rhombohedral YGa(BO<sub>3</sub>)<sub>2</sub> [#148] by DFT (r2SCAN) -> shear modulus G 79 GPa, elastic modulus (E) 205 GPa
monoclinic ThSbNSe<sub>2</sub> [#11], temperature: 300 by Boltzmann equation in PET-MAD, on a structure that the potential relaxed and DFT didn't -> mean LTC at room temperature (phonon Boltzmann equation, machine-learned force field) 3.52 W m⁻¹ K⁻¹, lattice contribution to the thermal conductivity at room temperature, maximum over all directions (Boltzmann transport, machine-learnt potential) 5.65 W m⁻¹ K⁻¹, lattice thermal conductivity along the least conductive direction at room temperature (BTE, machine-learned potential) 0.56 W m⁻¹ K⁻¹, κ<sub>ph</sub> anisotropy ratio (max/min, 300 K, MLFF + BTE) 10.07, mean phonon thermal conductivity κ<sub>ph</sub> at room temperature for isotopically pure material (Boltzmann transport, machine-learned force field) 3.55 W m⁻¹ K⁻¹, MLIP-BTE average phonon linewidth normalized by frequency at room temperature 2.20 %
KSi3As3 [Pmn21] by r²SCAN+rVV10 -> mass density 3.26 g/cm3, ΔE vs. competing phases 31 meV per atom, cohesive energy (E<sub>coh</sub>) 3.80 eV/atom
Ge2As3P [Pmm2], temperature: 900, bands: hse06, carriers: holes, doping: 19 by AMSET without the carriers' screening of phonons (r²SCAN's bands fitted to HSE06's, with spin-orbit coupling) -> S (AMSET, p = 10¹⁹ cm⁻³, T = 900 K) 494 uV/K, (S²σ)_max for hole doping (AMSET, T = 900 K) 38.4 μW/(cm K²), AMSET best-axis power factor S²σ at optimal hole doping at 900 K 62.6 μW/(cm K²), AMSET p-type PF_best/PF_worst at 900 K and the optimal doping for the best axis 3.6, dimensionless figure of merit at 900 K, optimized over hole concentration, for an assumed phonon thermal conductivity 1.95
Sb2Te2S [R3m] by r²SCAN+rVV10 -> shear modulus G 13 GPa, elastic modulus (E) 33 GPa
tetragonal NaHgBeInTe<sub>4</sub> [#82] by a learned potential, harmonic, on a structure that the potential relaxed and DFT didn't -> wavenumber of the lowest-lying q = 0 optical phonon computed with an ML potential (negative for an unstable mode) 33 cm-1, maximum phonon frequency at Γ from a machine-learned interatomic potential (no NAC) 445 cm-1, phonon ω<sub>min</sub> over cell-doubling q (ML potential, < 0 if imaginary) 22 cm-1, largest imaginary phonon frequency from a machine-learning potential (given as negative, 0 if none) 0 cm-1, phonon ω<sub>max</sub> (MLIP) 452 cm-1, average phonon frequency from a machine-learning interatomic potential 148 cm-1
LaAlWO6 [P312], temperature: 300 by Boltzmann equation in PET-MAD, on a structure that the potential relaxed and DFT didn't -> mean LTC at room temperature (phonon Boltzmann equation, machine-learned force field) 3.12 W m⁻¹ K⁻¹, lattice contribution to the thermal conductivity at room temperature, maximum over all directions (Boltzmann transport, machine-learnt potential) 3.24 W m⁻¹ K⁻¹, lattice thermal conductivity along the least conductive direction at room temperature (BTE, machine-learned potential) 3.06 W m⁻¹ K⁻¹, κ<sub>ph</sub> anisotropy ratio (max/min, 300 K, MLFF + BTE) 1.06, mean phonon thermal conductivity κ<sub>ph</sub> at room temperature for isotopically pure material (Boltzmann transport, machine-learned force field) 3.12 W m⁻¹ K⁻¹, MLIP-BTE average phonon linewidth normalized by frequency at room temperature 2.99 %
triclinic V<sub>2</sub>SiO<sub>5</sub> [#2] by r²SCAN+U -> mass density 4.17 g/cm3, ΔE vs. competing phases 14 meV per atom
orthorhombic NdOF [#62] by r²SCAN+rVV10 -> heat of formation -4.14 eV/atom; vs lab value: NdOF (R-3m): formation enthalpy -1202 kJ/mol (powder, 298 K, oxide melt drop solution calorimetry)
orthorhombic AgInTeSe(110) slab [#24] by DFT (r2SCAN) -> surface formation energy 0.30 J/m2
orthorhombic Tl<sub>2</sub>BaSnTe<sub>4</sub> [#62] by hybrid DFT (HSE06) -> theoretical band gap 1.26 eV
CaMg3Cu20CdZn15 [R3m], wavelength: 633, thickness: 10 by r²SCAN, from the optical spectrum -> intraband plasma energy ħω_p 6.02 eV
Ti3B4C [R-3m] by DFT (r2SCAN) -> electron-phonon resistivity at 300 K 6.6 μΩ·cm
SrGe3Si4 [R-3m] by Meep, on r²SCAN -> extinction ratio of the wire grid at 365 nm 51.8 dB, transmittance of the wire-grid polariser at a wavelength of 365 nm 55 %
LuPd2Ag2 [Cmmm] by DFT-PBEsol -> mean atomic volume 16.8 Å³ per atom
TlFeO2 [P212121, No. 19] by r²SCAN+U -> theoretical band gap 2.80 eV